First-principles data

PET-OMAD-S (machine-learned potential) gives monoclinic Sn7Si in No. 8 an average volume per atom of 32.6 Å³/atom. HSE06 gives W2Ru5Ir in Amm2 an average volume per atom of 13.9 Å³/atom. MEAM (force field) predicts that monoclinic CuZr in No. 8 has an average volume per atom of 17.3 Å³/atom. PBEsol predicts that hexagonal Sr6Ca6SnSi5 in No. 174 (-1.5% biaxial strain parallel to (0001)) has an average volume per atom of 29.5 Å³/atom. PBEsol predicts that monoclinic strontium aluminate (-1.5% biaxial strain parallel to (010)) has an average volume per atom of 13.4 Å³/atom. Measurements on unstrained SrAl2O4 (P21) find a volume of 13.71 Å³/atom (diffraction). optB88-vdW predicts that tetragonal O (oxygen) in No. 139 has an average volume per atom of 10.8 Å³/atom. SevenNet-l3i5+D3(BJ) (machine-learned potential) predicts that C3H5AuClN in P21/m has an average volume per atom of 11.7 Å³/atom. MACE-MPA-0 (machine-learned potential) gives orthorhombic HfTi2P4 in No. 71 an average volume per atom of 15.4 Å³/atom.